How well do first-principles methods describe K2SrV4O12 (P4/nbm)?

Volume: calculated: r2SCAN+U 16.71 Å³/atom; r²SCAN 16.7 Å³/atom | experiment: 16.75 Å³/atom (diffraction)